DFT results

HfNb3C2P2 [P3m1] by PET-MAD-S 1.6 (machine-learned potential) => shear modulus (VRH average) 128.3 GPa, Young's modulus (Voigt–Reuss–Hill average) 316.7 GPa, C<sub>11</sub> 323.3 GPa, C<sub>12</sub> 114.4 GPa, C<sub>13</sub> 134.5 GPa, C<sub>33</sub> 382.4 GPa
Ti<sub>2</sub>Mo<sub>2</sub>CN [Imm2] by MACE-MPA-0 (machine-learned potential) => shear modulus (VRH average) 87.28 GPa, Young's modulus (Voigt–Reuss–Hill average) 231.0 GPa, Poisson's ratio (Voigt–Reuss–Hill average) 0.323, longitudinal wave speed c<sub>L</sub> in a polycrystal 6.927 km s⁻¹, polycrystalline shear wave velocity 3.541 km s⁻¹, Debye temperature (elastic) 509.3 K
ZrWSn<sub>2</sub>Se<sub>4</sub>S<sub>4</sub> [P-1] by HSE06 => E<sub>form</sub> -0.63 eV/atom
Te [P3<sub>1</sub>21], pressure: 1 GPa by HSE06 => atomic volume 33.8 Å³ per atom; vs experimental value: Te (P3121) at ambient pressure: volume = 33.94 Å³/atom (diffraction)
orthorhombic perovskite YInO<sub>3</sub>, pressure: 6 GPa by BLYP => calculated smallest direct gap 3.154 eV
ordered Ba<sub>0.8</sub>Sr<sub>0.2</sub>Te [R-3m], uniaxial strain ∥ [0001]: +2.4% by HSE06 => unit-cell parameter a 4.895 Å, c-axis lattice parameter 61.87 Å, crystal density 4.948 g/cm^3, mean nearest-neighbour distance 3.487 Å, shortest Ba nearest-neighbour distance 3.521 Å, maximum distance from Ba to its first-shell neighbors 3.522 Å
L12 TiAl<sub>3</sub> by PBEsol (remark: doubtful: two programs disagree under PBEsol) => intrinsic resistivity at 300 K 11.0 micro-ohm cm; vs experimental value: TiAl3 (phase not stated): resistivity = 16.5 μΩ cm (fused sample)
strontium lead hafnium oxide SrPbHf<sub>2</sub>O<sub>6</sub> [Imm2], under uniaxial strain of +2% in the [001] direction, other dimensions fixed by PBEsol (remark: without LO-TO splitting) => top zone-centre optical mode 778 cm⁻¹
intermetallic SrNiAuGa [R3m] by PBEsol => atomic volume 21.1 Å³ per atom
Al<sub>2</sub>VAsO<sub>8</sub> [F-43m] by AM05 => effective mass of electrons 0.41 m₀
ordered Cs<sub>0.5</sub>K<sub>0.5</sub>TlO [Cm] by HSE06 => avg. NN distance at the Tl site (3 neighbors) 2.409 Å
PbSn4Se5 [R-3m] by MACE-MPA-0 (machine-learned potential) => atomic volume 28.1 Å³ per atom